First-principles data

| Formula | Symmetry | Case | Functional | Remark | Result | measured |
|---|---|---|---|---|---|---|
| CoIrNiSi<sub>6</sub> | I4mm, No. 107 | - | DFT (PBEsol) | - | a-axis lattice constant 3.826 Å; cell parameter along the c axis 16.65 Å; ρ<sub>calc</sub> 6.520 g/cm³; average nearest-neighbour interatomic distance 2.331 Å; shortest nearest-neighbor distance 2.295 Å | - |
| C<sub>3</sub>NbTa<sub>2</sub>(001) surface | I4/mmm, No. 139 | 6.7 Å thick layer | DFT (PBEsol) | doubtful: it includes the strain energy of another functional's geometry | surface formation energy 1.88 J/m² | - |
| LaNbO<sub>8</sub>Si<sub>2</sub> | I-4m2, No. 119 | - | DFT (PBEsol) | - | formation enthalpy -2.90 eV per atom | - |
| BiSbSr<sub>4</sub> | I4mm, No. 107 | - | SevenNet-0 (machine-learned potential) | - | formation enthalpy -0.84 eV per atom | - |
| MgO<sub>3</sub>Ti | - | (0001) slab, slab thickness of about 9 Å | HSE03 | - | VBM depth below vacuum 6.92 eV | - |
| PtSe<sub>4</sub>Sn | P2/m, No. 10 | - | DFT-LDA | doubtful | density of electronic states g(E) within roughly 0.2 eV on either side of the Fermi level 0.121 states/eV per atom | - |
| AuPd(11-20) surface | R-3m, No. 166 | 10.1 Å thick layer | EAM (force field) | - | surface formation energy 1.43 J/m² | - |
| GeSiCSn | P3m1 | Sb substituting for Sn, 1 in 9 | DFT (PBEsol) | - | ΔE<sub>sub</sub> 1.28 eV | - |
| AlAs<sub>5</sub>Ga<sub>2</sub>In<sub>2</sub>(11-20) surface | R3m, No. 160 | 4.2 Å thick layer | DFT (PBE) | - | VBM depth below vacuum 5.26 eV | - |
| dhcp Al | - | - | EAM (force field) | - | atomic volume 16.9 Å^3/atom | Al (Fm-3m): volume = 16.41 Å³/atom (diffraction) |
| Cu<sub>3</sub>Se<sub>2</sub> | Cmm2, No. 35 | - | DFT (PBEsol) | - | density of electronic states g(E) within roughly 0.4 eV on either side of the Fermi level 0.470 states/eV per atom | - |
| Sb<sub>2</sub>Te<sub>3</sub> | R-3m, No. 166 | ultrathin sheet, number of layers: 1 | r2SCAN+D3(BJ) | - | hole effective mass m<sub>h</sub>* harmonically averaged over directions 0.210 m₀ | - |